Simulation summary

According to PBEsol, Ti2Pt2GeSi (R3m) (+2% biaxial strain in the (11-20) plane) (remark: doubtful) has an electron effective mass m* of 0.52 m₀.
According to PBE, NiFe (P4/nmm) ((110)-plane biaxial strain: -1%) has a cell volume per atom of 11 Å³ per atom. When unstrained NiFe (P4/mmm) is measured, the volume is 11.49 Å³/atom (diffraction).
According to r2SCAN, In2GaPSb2 (I-4m2) (-1% uniaxial strain along [001]) (remark: doubtful: the gap is so narrow that the bands may be crossed or inverted) has a calculated Eg (direct) of 0.071 eV.
According to PBE, Gd3CeO4 (Amm2) (at 5 GPa) has a longest Ce bond length in the first coordination shell of 2.301 Å and a relative volume change of -4.732 %.
At the PBEsol level, TiTaO4 (Cmmm) shows a cell volume per atom of 11 Å³ per atom.
At the PBEsol level, Ru2CoPtSi8 (R-3m) shows a density of states within about 0.4 eV of the Fermi energy of 0.409 states/eV per atom.
According to PBEsol, TiNiGeSi (Pm) (ε_[100] = +3%, uniaxial) has a cell volume per atom of 14 Å³ per atom.
According to PBEsol, InGaN2 (I-42d) has a total energy with respect to the P-6m2 structure of -284.4 meV atom⁻¹.
At the r2SCAN+SOC level, face-centered cubic Pd (pressure: 1.5 GPa) shows a cell volume per atom of 15 Å³ per atom. When Pd (Fm-3m) at ambient pressure is measured, the volume is 14.71 Å³/atom (diffraction).
According to r2SCAN, Lu (P63/mmc) (at 6 GPa) (remark: doubtful) has an average electron speed at the Fermi level of 3.409 10⁵ m/s.
According to TASK, 4H-SiC ((0001)-plane biaxial strain: -3%) has a calculated electronic band gap of 2.7 eV. Measurements on unstrained SiC (4H, P63mc) find a band gap of 3.2 eV (300 K).
According to WC, SnSi3O8 (Fmm2) (pressure: 4 GPa) has a cell volume per atom of 19 Å³ per atom.
According to AM05, RbZn2BO3H2 (R32) has a cell volume per atom of 15 Å³ per atom.
According to AM05, Pb2SeTe (R-3m) (at 2 GPa) (remark: without LO-TO splitting) has a highest-frequency Γ mode without LO–TO splitting of 131 cm^-1.
According to r2SCAN, GaInNAs (P3m1) has a density of states within about 0.2 eV of the Fermi energy of 0.085 states/eV per atom.
At the revTPSS level, MgCu2SiSe4 (Pmn21) shows a hole effective mass (harmonic mean over directions) of 0.464 m₀.